HSE06+D3(BJ) gives Sn2PtS4Se2 [P3m1] a formation energy of -0.5 eV atom⁻¹.

AM05 predicts that MgAs2 [P2_1/m, No. 11] has a formation energy of -0.2 eV atom⁻¹.

HSE06 hybrid DFT predicts that CoSi2 [I4/mcm, No. 140] (under an applied pressure of 4.5 GPa) (remark: without LO-TO splitting) has a highest optical phonon frequency at Γ of 462 1/cm.

r2SCAN+SOC gives Ca3Mg2Al [P4/mmm] an atomic volume of 29 Å3/atom.

DFT (PBEsol) gives C40 VSi2 [P6_222, No. 180] (biaxially strained by +1% in the (11-20) plane) (remark: without LO-TO splitting) a highest optical phonon frequency at Γ of 412 1/cm.

DFT-LDA predicts that MgScPt [I4mm, No. 107] has a formation energy of -0.8 eV atom⁻¹.

HSE06 hybrid DFT gives GaAl2BN4 [R3m, No. 160] (remark: doubtful: it includes the strain energy of another functional's geometry) a formation energy of -1.0 eV atom⁻¹.

MACE-MPA-0 (machine-learned potential) gives MgRhCuGa [Pmmm, No. 47] a lowest zone-centre optic mode frequency (negative when imaginary) of 89.60 1/cm.

DFT (PBEsol) predicts that Ti4CO [P2/m] (remark: without LO-TO splitting) has a highest optical phonon frequency at Γ of 653 1/cm.

MACE-MPA-0 (machine-learned potential) predicts that CoAuCu [P3m1, No. 156] (biaxially strained by +2% in the (11-20) plane) (remark: without LO-TO splitting) has a highest optical phonon frequency at Γ of 206 1/cm.

r2SCAN meta-GGA gives ScCuSi [P6_3/mmc, No. 194] (biaxially strained by -0.8% in the (0001) plane) a lowest zone-centre optic mode frequency (negative when imaginary) of -139.2 1/cm.

HSE12+SOC gives HgAl2 [Fm-3m, No. 225] a lowest zone-centre optic mode frequency (negative when imaginary) of 209.9 1/cm.

HSE06 hybrid DFT predicts that NiSnF6 [R-3] (at 2.5 GPa) has a maximum site-projected spin moment of 1.811 μB.

DFT (PBEsol) predicts that CaSn2O5 [C2/c, No. 15] has an atomic volume of 14 Å3/atom.

AM05 predicts that 3C-Ag (uniaxially strained by -0.8% along [111]) has a theoretical energy gap of 0.0 eV. In the lab, unstrained Ag (Fm-3m) shows a band gap of 0 eV (a metal, no gap).

HSEsol predicts that CsK2P [Fm-3m, No. 225] (with the lattice vectors of RbK2P) has a theoretical energy gap of 2.1 eV.